Simulation summary

GGA-PBEsol run on Li4AgCl5 (space group I4/mmm), (100) surface, 3.7 Å film finished: calculated E_g = 3.26 eV
vdW-DF-cx run on GaN (remark: doubtful: it includes the strain energy of another functional's geometry) finished: formation energy from the elements = -0.62 eV/atom; vs experiment: formation enthalpy = -130 kJ/mol (a quantity whose measured values have been debated)
GGA-PBE run on Cd2ZrO4 (space group Fd-3m) finished: a-axis length = 9.351 Å
r²SCAN+D3(BJ)-ATM run on ordered Mg0.2Zn0.8S (space group Imm2) finished: formation energy from the elements = -1.16 eV/atom
GGA-PBE run on ordered TiSi0.5Ge0.5 (space group C2/m) finished: minimum optical phonon frequency ω_min at the Γ point (imaginary modes negative) = 90.00 cm^-1
HSE06@PBE run on alpha-PtO2 (space group P-3m1), two-dimensional crystal, layer number N = 1 finished: VBM depth below vacuum = 8.11 eV
EAM (force field) run on bcc Fe (110), film thickness 4.0 Å finished: γ_surf = 1.65 J/m^2; vs experiment: Fe (δ, Im-3m): mean surface energy = 1.91 J/m² (at melting point, in argon, zero creep)
PW91 run on rock-salt ScN finished: electronic density of states near the Fermi level (within about 0.2 eV) = 0.025 states/eV per atom
GGA-PBE run on ordered Ba0.75Sr0.25S (space group Pm-3m), neutral missing Sr atom, supercell of 32 atoms (remark: doubtful: the moment doesn't fit the electron count, so bands are partly filled on this k-mesh) finished: M_tot per cell = 1.25 Bohr magnetons, highest spin magnetic moment among all atomic sites = 0.071 Bohr magnetons
GGA-PBEsol run on ordered Mg0.8Zn0.2O (space group R-3m), neutral missing Zn atom, supercell of 40 atoms finished: highest spin magnetic moment among all atomic sites = 0.202 Bohr magnetons
r²SCAN run on Hf2TaC3 (space group Immm), neutral missing C atom (site 2 of 2), supercell of 30 atoms finished: average nearest-neighbor outward relaxation at the defect site = 0.088 Å, maximum displacement of a host atom from its unrelaxed position = 0.156 Å
GGA-PBE run on FePtPdNi (space group Pmmm), substitutional Ge on the Ni site, 12.5% Ge substitution finished: electronic density of states near the Fermi level (within about 0.4 eV) = 0.958 states/eV per atom, degree of spin polarisation around E_F = -57.87 %, M_tot per cell = 36.09 Bohr magnetons, highest spin magnetic moment among all atomic sites = 3.204 Bohr magnetons
HSE06@PBE run on hexagonal Y2O2S (space group P-3m1), (11-20) surface, 5.7 Å film finished: calculated E_g = 3.23 eV; vs experiment: bulk Y2O2S (P-3m1): band gap = 4.7 eV
AM05 run on Ge3N4 (space group I-43d), neutral H interstitial, supercell of 28 atoms finished: calculated maximum gap around the Fermi energy = 1.365 eV, calculated HOMO-LUMO gap = 0.000 eV
HSE06@PBE run on MgZn2O3 (010) (space group Imm2), film thickness 14.5 Å finished: calculated lowest direct bandgap = 3.393 eV; vs experiment: MgZn2O3 (alloy, P63mc): band gap = 3.99 eV (film, optical transmission)
PBE+D3 run on CsKTe3 (110) (space group Cmc2_1), film thickness 13.9 Å finished: electron affinity χ = 3.64 eV
MACE-MPA-0 (machine-learned potential) run on CSi3 (11-20) (space group R3m), film thickness 10.0 Å finished: γ_surf = 0.88 J/m^2
GGA-PBE run on Be3ZnS2Te2 (space group R3m) finished: minimum optical phonon frequency ω_min at the Γ point (imaginary modes negative) = 56.93 cm^-1
r²SCAN run on TiTaW2 (space group Cmm2), (010) surface, 6.8 Å film (remark: doubtful: it includes the strain energy of another functional's geometry) finished: γ_surf = 2.85 J/m^2
HSE run on zinc-blende AlP (110) (space group F-43m), film thickness 17.4 Å finished: VBM depth below vacuum = 6.18 eV
PBE+D3(BJ) run on Sb2Te3 (space group R-3m), Sn substituting for Sb, under -1% of biaxial strain in the (0001) plane, 1 in 14 (remark: doubtful) finished: energy of substitution = -0.35 eV
GGA-PBE run on Zr3Ti3V2C4N4 (space group P2/m) finished: electronic density of states near the Fermi level (within about 0.4 eV) = 0.411 states/eV per atom, Ti3VC2N2–Zr3VC2N2 mixing energy (R-3m endmembers as reference) = 47.08 meV per atom
SCAN run on CaMgH4 (100) (space group P2_1/m), film thickness 17.3 Å finished: VBM depth below vacuum = 6.16 eV
PBE+D3(BJ) run on GeSSe (space group P2/m) finished: a-axis length = 5.881 Å, b = 3.508 Å, unit-cell edge length c = 6.072 Å, ρ_calc = 4.869 g/cm3, avg. NN distance r_NN = 2.474 Å, angle between the a and c axes of the conventional cell = 90.55 degrees; vs experiment: GeSSe (β): density = 3.6 g/cm³ (phase obtained by shock compression)
TPSS run on Mo3Sb7 (space group Im-3m), substitutional P on the Sb site (7-fold site), sublattice concentration 1/28 (remark: doubtful: it includes the strain energy of another functional's geometry) finished: energy of substitution = 0.01 eV
GGA-PBE run on ordered Hf0.5Zr0.5 (11-20) (space group P-6m2), film thickness 9.7 Å finished: γ_surf = 1.74 J/m^2
r²SCAN run on HfTiO4 (space group P21212), (010) surface, 7.6 Å film finished: γ_surf = 1.53 J/m^2
r²SCAN+rVV10+SOC run on ReSTe (space group R3m), two-dimensional crystal, layer number N = 1 finished: formation energy from the elements = 0.04 eV/atom
GGA-PBEsol run on TiO2 (space group P6222) finished: calculated lowest direct bandgap = 3.515 eV; vs experiment: TiO2 (anatase, I41/amd): smallest direct gap = 3.98 eV (experiment quoted from earlier work)
GGA-PBEsol run on HfVSe4 (space group C2/m) finished: electronic density of states near the Fermi level (within about 0.2 eV) = 0.490 states/eV per atom, degree of spin polarisation around E_F = 73.80 %, highest spin magnetic moment among all atomic sites = 1.502 Bohr magnetons
SevenNet-0 (machine-learned potential) run on NaLiTaNbO6 (space group R3) finished: Debye temperature (elastic) = 432.6 K
vdW-DF-C09 run on delta-Ni2Al3 (10-10), film thickness 10.5 Å finished: work function φ = 4.40 eV